{"compound": "rock-salt boron phosphide", "experiment": "BP (F-43m): volume = 11.77 Å³/atom (diffraction)", "method": "MACE-MPA-0 (machine-learned potential)", "volume [Å³ per atom]": 10.3}
{"compound": "Mn₂OSe", "space_group": "No. 115", "system": "(001) biaxial strain, ε = -2%", "method": "DFT-PBEsol", "volume [Å³ per atom]": 15.5}
{"compound": "ordered Hf₀.₅Zr₀.₅NbN₂", "space_group": "No. 47", "system": "(100) biaxial strain, ε = +0.75%", "method": "MACE-MPA-0 (machine-learned potential)", "volume [Å³ per atom]": 11.6}
{"compound": "VTiCN", "space_group": "No. 160", "method": "DFT-PBEsol", "volume [Å³ per atom]": 9.1}
{"compound": "TiNbC₂", "space_group": "No. 166", "method": "DFT-PBEsol", "volume [Å³ per atom]": 10.5}
{"compound": "molybdenum phosphide (MoP)", "space_group": "No. 194", "system": "initial symmetry P63/mmc", "experiment": "MoP (P-6m2): volume = 14.35 Å³/atom (diffraction)", "method": "WC", "volume [Å³ per atom]": 14.3}
{"compound": "CaLaTi₂O₆", "space_group": "No. 225", "method": "DFT (r2SCAN)", "volume [Å³ per atom]": 11.8}
{"compound": "Ni₅Zn₂Al₃", "space_group": "No. 123", "system": "(100) biaxial strain, ε = +1%", "method": "DFT (LDA)", "volume [Å³ per atom]": 11.3}
{"compound": "In3P2As", "space_group": "Imm2", "method": "PET-OMAD-S+D3(BJ) (machine-learned potential)", "volume [Å³ per atom]": 25.5}
{"compound": "gallium nitride (GaN)", "space_group": "No. 194", "experiment": "GaN (P63mc): volume = 11.52 Å³/atom (diffraction)", "method": "rev-vdW-DF2", "volume [Å³ per atom]": 15.8}
{"compound": "NaFeV2O7", "space_group": "P2/c", "method": "PBE+U", "volume [Å³ per atom]": 13.0}
{"compound": "elpasolite CLYC", "experiment": "volume = 28.82 Å³/atom (diffraction)", "method": "AM05", "volume [Å³ per atom]": 29.1}
{"compound": "CrMoN₂", "space_group": "No. 166", "method": "SevenNet-0 (machine-learned potential)", "remark": "not the ground state", "volume [Å³ per atom]": 9.3}
{"compound": "ordered Mg₀.₅Cd₀.₅Te", "space_group": "No. 156", "system": "(0001) biaxial strain, ε = -1.5%", "method": "DFT-PBEsol", "volume [Å³ per atom]": 33.2}
{"compound": "CoAlO₃", "space_group": "No. 148", "method": "SevenNet-l3i5 (machine-learned potential)", "volume [Å³ per atom]": 8.8}
{"compound": "ordered Cd₀.₂₅Zn₀.₇₅Te", "space_group": "No. 8", "system": "(001) biaxial strain, ε = -0.75%", "method": "RPBE", "volume [Å³ per atom]": 31.9}
{"compound": "SnBi", "space_group": "Fm-3m", "method": "SCAN", "volume [Å³ per atom]": 31.0}
{"compound": "Pb₃Hg₂S₅", "space_group": "No. 12", "method": "MACE-MPA-0 (machine-learned potential)", "volume [Å³ per atom]": 25.3}
{"compound": "SbBN₂", "space_group": "No. 164", "method": "rev-vdW-DF2", "volume [Å³ per atom]": 14.0}
{"compound": "Ni", "space_group": "Fm-3m", "system": "+1.5% biaxial strain in the (001) plane", "experiment": "unstrained Ni (Fm-3m): volume = 10.94 Å³/atom (293 K, diffraction)", "method": "MEAM (force field)", "volume [Å³ per atom]": 11.1}
{"compound": "titanium dioxide (TiO₂)", "space_group": "No. 227", "system": "(001) biaxial strain, ε = +1.5%", "experiment": "unstrained TiO2 (P42/mnm): volume = 10.41 Å³/atom (diffraction)", "method": "GFN1-xTB (tight binding)", "volume [Å³ per atom]": 21.4}
{"compound": "lonsdaleite (carbon)", "space_group": "No. 194", "experiment": "volume = 5.56 Å³/atom (diffraction)", "method": "revPBE", "volume [Å³ per atom]": 5.8}
{"compound": "ThCoGa4", "space_group": "Cmcm", "system": "-4.5% uniaxial strain along [001]", "method": "PET-OMat-S (machine-learned potential)", "volume [Å³ per atom]": 17.8}
{"compound": "ordered AlAs₀.₂₅Sb₀.₇₅", "space_group": "No. 38", "method": "PBEsol+D3", "volume [Å³ per atom]": 27.1}
{"compound": "K2FeCoSe4", "space_group": "C2", "method": "DFT-PBE", "volume [Å³ per atom]": 27.4}
{"compound": "Ba2SrZr3O9", "space_group": "P-3m1", "method": "rigid-ion Morse (force field)", "volume [Å³ per atom]": 14.6}
{"compound": "LiInBiCl", "space_group": "No. 187", "method": "DFT-PBE", "volume [Å³ per atom]": 34.2}
{"compound": "cubic LaAlO3", "space_group": "Pm-3m", "system": "+1.6% uniaxial strain along [111]", "experiment": "unstrained LaAlO3 (Pm-3m): volume = 11.11 Å³/atom (diffraction)", "method": "PW91", "volume [Å³ per atom]": 11.2}
{"compound": "fcc Ir", "space_group": "Fm-3m", "system": "at 8 GPa", "experiment": "Ir (Fm-3m) at ambient pressure: volume = 14.15 Å³/atom (diffraction)", "method": "DFT-PBE", "volume [Å³ per atom]": 14.2}
{"compound": "ordered Si₀.₅Ge₀.₂₅Sn₀.₂₅", "space_group": "No. 115", "system": "-1% uniaxial strain parallel to [001]", "method": "DFT-PBEsol", "volume [Å³ per atom]": 24.0}
{"compound": "HfSn2SiO8", "space_group": "Pmmm", "method": "SevenNet-l3i5 (machine-learned potential)", "volume [Å³ per atom]": 11.6}
{"compound": "hexagonal GST", "space_group": "No. 164", "method": "rVV10", "volume [Å³ per atom]": 31.6}